Computed values

QSGW predicts that Pt1 S1 Sn1 in Pca2_1, orthorhombic has a least direct gap by QSGW of 1.24 eV.
r2SCAN+rVV10 gives FePS3 in C2/m a volume of 19.4 Å³/atom. When it is measured, the volume is 19.57 Å³/atom (diffraction).
r2SCAN gives the (110) surface of MoTc4Si3 in Cmcm a work function of 4.92 eV.
Boltzmann equation in r2SCAN predicts that B1 O8 P1 Zr2 in I-4m2, tetragonal (temperature: 300) has a mean lattice thermal conductivity at 300 K by the Boltzmann equation in r2SCAN of 16.74 W/(m K), a lattice thermal conductivity in r2SCAN at 300 K in the worst direction of 15.6 W/(m K), a ratio of the best direction's lattice thermal conductivity to the worst's at 300 K by the Boltzmann equation in r2SCAN of 1.23, a mean width of the phonons, as a share of their frequency, at 300 K by the Boltzmann equation in r2SCAN of 1.10 % and a share of the lattice thermal conductivity that is tunnelling between modes at 300 K by the Boltzmann equation in r2SCAN of 3.00 %.
HSE06 predicts that Al1 In1 O3 in P6_3/mmc, hexagonal has a calculated least direct gap of 4.39 eV and a calculated band gap with spin-orbit coupling of 4.06 eV.
r2SCAN, from the Fermi surface gives nickeline (NiAs) a mean plasma frequency of 6.69 eV.
r2SCAN predicts that Ca1 Pd4 Sb4 Sr1 Ti2 in I-4, tetragonal has a density of 7.05 g/cm³, an energy above competing phases of 31 meV/atom and a cohesive energy of 4.12 eV/atom.
r2SCAN predicts that GdBO3 in R-3c has a largest atomic moment of 6.87 μB, a magnetisation of 0.00 T and a lead of parallel spins over the best other order of -1 meV per magnetic atom. In experiments on GdBO3 (C2/c), the saturation moment per atom is 1.32 μB (powder, 2 K, magnetisation saturated in 9 T).
perturbation theory (r2SCAN) gives Au3 Cu3 Nb2 Se8 in P222, orthorhombic an electronic permittivity, as AMSET was given it of 7.4.
r2SCAN predicts that Al4 Ca1 N10 Ti5 in P3m1, trigonal has a magnetic moment of 0.00 μB/atom.
r2SCAN gives the (11-26) surface of Al6MoO12 in R-3 a surface energy of 1.62 J/m2.
r2SCAN+rVV10 predicts that Cu2 Se2 Sn1 Te2 Zn1 (100) in C2, monoclinic has a surface energy of 0.45 J/m2.
r2SCAN gives Nb2 Se1 Ti1 in P4/nmm, tetragonal a calculated band gap of 0.00 eV.
Boltzmann equation in PET-MAD, on a structure that the potential relaxed and DFT didn't predicts that Au7Ga3Rh3IrO14 in P63 (temperature: 300, grain: 50) has a share of the heat-carrying phonons' scattering that is by four-phonon collisions at 300 K by the Boltzmann equation in a learned potential of 7.5 %, a free path beyond which half of the heat is carried at 300 K by the Boltzmann equation in a learned potential of 160.7 nm, a lattice thermal conductivity along a at 300 K by the Boltzmann equation in a learned potential of 14.39 W/(m K), a lattice thermal conductivity along b at 300 K by the Boltzmann equation in a learned potential of 14.39 W/(m K), a lattice thermal conductivity along c at 300 K by the Boltzmann equation in a learned potential of 18.78 W/(m K) and a mean lattice thermal conductivity in grains of 50 nm at 300 K by the Boltzmann equation in a learned potential of 5.36 W/(m K).
r2SCAN+rVV10 gives Sn1 Te1 in P6_3mc, hexagonal a calculated band gap of 0.47 eV. Experimentally, Sn1 Te1 (phase not stated) has a band gap of 0.3 eV (8e+20 carriers per cm³, 4.2 K, p-type, tunnelling).
HSE06 with spin-orbit coupling predicts that Ge1 Po1 in P2_13, cubic has a calculated band gap of 0.23 eV.
r2SCAN gives V5P3N in P63/mcm a density of 5.84 g/cm³, an energy above competing phases of 97 meV/atom, a cohesive energy of 5.19 eV/atom and a states at Fermi level of 0.59 per eV per atom.
HSE06 gives Mg3 Mo1 N4 in I-42m, tetragonal a calculated least direct gap of 3.92 eV, a density of 3.65 g/cm³ and an energy above competing phases of 40 meV/atom.
r2SCAN+rVV10 predicts that SbI2 in Fd-3m has a calculated band gap of 0.00 eV.
r2SCAN gives Co4 Pt1 (101) in I4/m, tetragonal a surface energy of 2.25 J/m2.
r2SCAN gives O8 Sn3 Zr1 in Pmn2_1, orthorhombic a magnetic moment of 0.00 μB/atom.
r2SCAN predicts that Cd2SnP2Se in I-4m2 has a density of 5.05 g/cm³, an energy above competing phases of 23 meV/atom and a cohesive energy of 2.80 eV/atom.
r2SCAN gives Ga1 Na1 Te2 in Pna2_1, orthorhombic a bulk modulus of 20 GPa.
r2SCANh predicts that alpha-ZnP2 has an electronic permittivity of 8.41, a lowest optical vibration at Γ of 60 cm⁻¹ and a highest vibration at Γ, with the longitudinal shift of 491 cm⁻¹.
r2SCAN with the coupling to phonons predicts that ZnAl6Si2 in C2/m (spin-orbit: if heavy) has a Sommerfeld coefficient γ in r2SCAN, with any correction for spin-orbit coupling of 13.44 mJ/(mol K²).
r2SCAN predicts that Lu1 Ni1 Si1 (201) in Pnma, orthorhombic (without spin polarization) has a surface energy of 1.73 J/m2.
HSE06 predicts that ullmannite-type IrSbS has a calculated band gap of 2.22 eV.
r2SCAN predicts that Mn2 Pd9 Sc1 in P4/mmm, tetragonal has a shear modulus of 59 GPa and a Young's modulus of 157 GPa.
r2SCAN gives Bi1 C2 Zr3 in P6_3/mmc, hexagonal a bulk modulus of 147 GPa.
HSE06 gives Hg1 In2 Se1 Te3 in P1, triclinic a calculated least direct gap of 1.27 eV.
r2SCAN predicts that Ge1 W3 (110) in Pm-3n, cubic has a surface energy of 2.30 J/m2.
HSE06 predicts that Mg1 N2 Zn2 in Pmma, orthorhombic has a volume of 11.9 Å³/atom.